Simulation summary

## Mo-Ru-Ir-Al compound MoRu₂Ir₂Al₄ (P3m1), +3% uniaxial strain along [0001]
DFT-PBEsol results
mean atomic volume: 16.7 Å3/atom

## In₅N₂P₃ (Cm), -2% biaxial strain in the (11-20) plane
DFT-PBEsol results
mean atomic volume: 20.7 Å3/atom

## AlIn₃NSb₃ (R3m)
DFT-PBEsol results
mean atomic volume: 27.0 Å3/atom

## KYGa₂Sb₂ (potassium yttrium gallium antimonide) (Pmm2), at 4.5 GPa
DFT-PBE results
mean atomic volume: 25.8 Å3/atom

## InGa₂AlSb₄ (indium gallium aluminum antimonide) (P1), P1 order with 67% unlike pairs
MACE-MPA-0 (machine-learned potential) results
mean atomic volume: 31.3 Å3/atom

## CoSb3 (Im-3)
DFT-PBE results
mean atomic volume: 23.7 Å3/atom
observed: volume 23.69 Å³/atom (diffraction)

## ordered Si₁.₅Ge₀.₅C (P3m1)
PET-MAD-S 1.6 (machine-learned potential) results
mean atomic volume: 13.0 Å3/atom

## Ca2CuAsO4 (P4/mmm)
DFT-PBE results
mean atomic volume: 13.0 Å3/atom

## CsInCl₄ (cesium indium chloride) (P4₂/nmc), at 8 GPa
DFT-PBEsol results
mean atomic volume: 27.0 Å3/atom

## WS2 (P63/mmc)
GFN1-xTB (tight binding) results
mean atomic volume: 17.1 Å3/atom
observed: volume 17.68 Å³/atom (diffraction)

## PtCoNi₂Si₄ (platinum cobalt nickel silicide) (Pm)
GFN1-xTB (tight binding) results
remark: doubtful: it relaxed to a cell whose proportions differ from the given one's by over 8%
mean atomic volume: 13.9 Å3/atom

## Mn-Fe-Pd-Ni compound MnFe₂Pd₂Ni₇ (P4mm), +1% biaxial strain in the (001) plane
PET-OMat-S (machine-learned potential) results
mean atomic volume: 12.1 Å3/atom

## K2AgGaH6 (Fm-3m), at 9 GPa
MACE-MPA-0 (machine-learned potential) results
mean atomic volume: 10.8 Å3/atom

## wurtzite GaP
DFT-PBE results
mean atomic volume: 20.9 Å3/atom
observed: GaP (F-43m): volume 20.24 Å³/atom (diffraction)

## BrFRb₂ (P4/mbm), at 2 GPa
PBE+D3(BJ) results
mean atomic volume: 27.5 Å3/atom

## ZnO (zinc oxide) (P4/nmm)
rev-vdW-DF2 results
mean atomic volume: 13.8 Å3/atom
observed: ZnO (P63mc): volume 11.90 Å³/atom (298 K, diffraction)